PBEsol predicts that D022 Al$_{3}$Nb has a volume of 15.7 Å³/atom.
PBEsol predicts that trigonal YGaN$_{2}$ (yttrium gallium nitride) in P3m1, #156 has a ρ$_{calc}$ of 5.302 g/cm^3, an average nearest-neighbor distance of 2.020 Å, an a-axis lattice constant of 3.519 Å, a cell parameter along the c axis of 5.450 Å and an average nearest-neighbor distance at the 4-coordinate Ga site of 2.049 Å.
rVV10 gives tetragonal B$_{2}$NP in I-42d, #122 a reciprocal of the direction-averaged inverse hole effective mass of 0.543 m₀.
RPBE predicts that fluorite-type CoSi$_{2}$ in Fm-3m, #225 (uniaxial [001] strain of -3%, laterally clamped) has a ρλ perpendicular to the c-axis of 9.039 10⁻¹⁶ Ω m², a ρλ along the c-axis of 9.689 10⁻¹⁶ Ω m², an elastic strain energy of 9.253 meV atom⁻¹ and a uniaxial stress σ (positive in tension) of -7.777 GPa.
PBEsol predicts that InGa2AlAs4 in P-4m2 (on the lattice of InGa2AlP4) (remark: doubtful) has an electron band mass of 0.31 m₀.
LDA gives B3 BeS a volume of 13.8 Å³/atom.
PBEsol predicts that monoclinic ordered CdTe$_{0.75}$S$_{0.25}$ in Cm, #8 has a volume of 31.7 Å³/atom.
PBEsol predicts that rhombohedral AlLaO$_{3}$ in R-3c, #167 (under 4.5 GPa pressure) has a calculated energy gap of 3.91 eV. In experiments on AlLaO3 (R-3c) at ambient pressure, the band gap is 5.6 eV (single crystal, optical measurement).
PBEsol gives rutile RuO$_{2}$ (+0.5% [001] uniaxial strain) an e-ph resistivity at 300 K (I ∥ ab) of 37.16 uOhm cm, a phonon-limited resistivity along the c axis at 300 K of 39.02 uOhm cm, an e-ph coupling constant of 0.824 and an electron mean free path at 300 K of 4.462 nm. In the lab, unstrained RuO2 (P42/mnm) shows a resistivity of 50 μΩ cm and a resistivity of 36 μΩ cm (along c, 295 K, AC four-probe).
GFN1-xTB (tight binding) gives tetragonal SbGa$_{3}$P$_{4}$ in I-42m, #121 a volume of 23.8 Å³/atom.
PBEsol predicts that TaNbP2 in P-6m2 has a B$_{0}$ of 208 GPa.
PBEsol predicts that tetragonal Zr$_{2}$Si (zirconium silicide) in I4/mcm, #140 has a ρλ along the c-axis of 12.26 10⁻¹⁶ Ω m².